Task: estimate the GGA-PBEsol result for PdTe₂ (space group P3̄m1).
Answer: V/N 23.9 A^3/atom
When it is measured, the volume is 23.90 Å³/atom (113 K, diffraction).

Task: estimate the GGA-PBE result for ordered In₀.₂Ga₀.₈Sb (space group R3m).
Answer: V/N 31.3 A^3/atom

Task: estimate the GGA-PBEsol result for the neutral K vacancy (VK) in KNiPS₄ (space group P4₂/mnm) (28-atom supercell).
Answer: net spin magnetization integrated over the cell 1 μB and largest local spin magnetic moment μ_spin 0.176 μB

Q: What does GGA-PBE give for the neutral Ni vacancy (VNi) in Co₂NiAl₃ (space group P3̄m1) (36-atom host supercell, chemical potentials taken from the elemental phases)?
A: The formation energy E_f is 1.27 eV.

Q: What does HSE06@PBE give for ordered Si₁.₅Ge₀.₅C (space group C222₁)?
A: The theoretical Eg^dir is 0.971 eV.

Q: What does HSE give for the neutral Se vacancy (VSe) in a sheet of GeAsSe (24-atom supercell)?
A: The theoretical largest gap near EF is 2.005 eV and the theoretical energy gap between occupied and unoccupied states is 2.005 eV.

Q: What does GGA-PBE give for Ta substituting for Mo (TaMo) (site 3 of 3) in W₂Mo₅ (space group C2/m) (sublattice concentration 1/20)?
A: The density of states within about 0.4 eV of the Fermi energy is 0.565 states/eV per atom.

Task: estimate the GGA-PBEsol result for the (001) surface of orthorhombic NiGe (space group Pnma) (8.8 Å film).
Answer: WF 4.57 eV

Task: estimate the HSE06@PBE result for an ordered SrSe₀.₅S₀.₅(110) slab (space group P4/mmm) (6.2-Å-thick slab).
Answer: VBM depth below vacuum 5.24 eV

Task: estimate the vdW-DF-cx result for the (001) surface of Ruddlesden-Popper Ba2ZrO4 (space group I4/mmm) (13.4 Å film).
Answer: VBM depth below vacuum 3.29 eV

Q: What does PBE+U give for ordered Ba₀.₅Sr₀.₅Zr₀.₅Ti₀.₅O₃ (space group F4̄3m) (remark: doubtful)?
A: The harmonic mean of the directional hole effective masses is 1.197 m_e.

Task: estimate the GGA-PBE result for a C49 HfGe₂(001) slab (7.4-Å-thick slab).
Answer: density of states within about 0.2 eV of the Fermi energy 0.345 states/eV per atom

Task: estimate the r²SCAN result for ordered Sc₀.₆In₀.₄N (space group Immm) (remark: doubtful: it includes the strain energy of another functional's geometry).
Answer: formation energy -1.27 eV per atom

Q: What does r²SCAN give for Mn substituting for Ru (MnRu) in RuGeS (space group Pmn2₁) (12.5% Mn doping)?
A: The net spin magnetization integrated over the cell is 3 μB and the largest local spin magnetic moment μ_spin is 3.126 μB.

Q: What does GGA-PBE give for a SnSi₃CGe₃(010) slab (space group Cm) (9.6-Å-thick slab) (remark: doubtful: it includes the strain energy of another functional's geometry)?
A: The specific surface energy is 1.08 J m⁻².

Task: estimate the PET-OMAD-S (machine-learned potential) result for wurtzite Si₀.₅Ge₀.₅ (space group P6₃mc).
Answer: formation energy 0.01 eV per atom

Q: What does GGA-PBEsol give for Zn₃InAlO₆ (space group R3m)?
A: The theoretical largest gap near EF is 1.288 eV and the theoretical energy gap between occupied and unoccupied states is 1.288 eV.

Task: estimate the LAK result for a free-standing 2D crystal of In₆Se₅S (space group Cm) (thickness 1 layer).
Answer: theoretical bandgap energy 2.42 eV

Task: estimate the TPSS result for the neutral La vacancy (VLa) in LaIrGe₃ (space group I4mm) (25-atom host supercell, chemical potentials taken from the elemental phases) (remark: doubtful: it includes the strain energy of another functional's geometry).
Answer: formation energy E_f 4.44 eV

Task: estimate the GGA-PBEsol result for neutral interstitial Al (Alᵢ) in Hf₂Al₃ (space group Fdd2) (30-atom simulation cell, Hf-rich chemical potentials).
Answer: formation energy E_f 3.89 eV

Q: What does r²SCAN give for a neutral Cd vacancy (next to 3 S and 1 Se) in Cd4SSe2Te (space group P3m1) (32-atom cell) (remark: doubtful)?
A: The net spin magnetization integrated over the cell is 0.334 μB and the largest local spin magnetic moment μ_spin is 0.138 μB.

Task: estimate the GGA-PBEsol result for a MoP(112̄0) slab (space group P6̄m2) (9.6-Å-thick slab).
Answer: specific surface energy 2.73 J m⁻²

Q: What does PET-OMat-S (machine-learned potential) give for a MoPt2-type VNi₂(001) slab (7.5-Å-thick slab)?
A: The specific surface energy is 2.52 J m⁻².

Task: estimate the HSE03 result for a wurtzite InP(101̄0) slab (3.6-Å-thick slab).
Answer: theoretical bandgap energy 2.26 eV
In experiments on InP (P63mc), the band gap is 1.42 eV (nanostructure, 300 K, photoluminescence).

Q: What does r²SCAN give for Sc₂TiSiO₇ (space group Cm)?
A: The V/N is 12.3 A^3/atom.

Task: estimate the GGA-PBEsol result for the (0001) surface of AuCu3O2 (space group R-3m) (8.7 Å film).
Answer: average distance from each atom to its closest neighbor 1.881 Å, extent of the slab's atomic coordinates along the surface normal 7.245 Å and shortest interatomic distance 1.807 Å

Q: What does MACE-MPA-0 (machine-learned potential) give for Pb substituting for Na (PbNa) in NaScO₂ (space group R3̄m) (doped at 1 in 7, biaxially strained by +4.5% in the (0001) plane)?
A: The energy of substitution is 2.85 eV.

Q: What does r²SCAN give for Ti6BGaSi (space group P-6) (remark: doubtful)?
A: The density of states within about 0.4 eV of the Fermi energy is 0.801 states/eV per atom.

Q: What does HSE06@PBE give for an ordered Cd₀.₅Zn₀.₅Te(010) slab (space group Cm) (8.8-Å-thick slab)?
A: The theoretical bandgap energy is 2.29 eV.

Task: estimate the GGA-PBE result for 1T-NiTe2 (space group P-3m1).
Answer: lattice parameter a 3.903 Å, c 5.285 Å, crystallographic density Dx 7.475 g/cc, average distance from each atom to its closest neighbor 2.611 Å and shortest interatomic distance 2.611 Å
When it is measured, a = 3.869, c = 5.308 Å (melonite, cadmium iodide type) and the density is 7.72 g/cm³ (melonite).

Task: estimate the MEAM (force field) result for a face-centered cubic Ti(110) slab (18.6-Å-thick slab).
Answer: specific surface energy 2.27 J m⁻²
Experiment gives Ti (P63/mmc) a mean surface energy of 1.7 J/m².

Task: estimate the r²SCAN result for MnCoNi₆ (space group P4/mmm).
Answer: theoretical bandgap energy 0.00 eV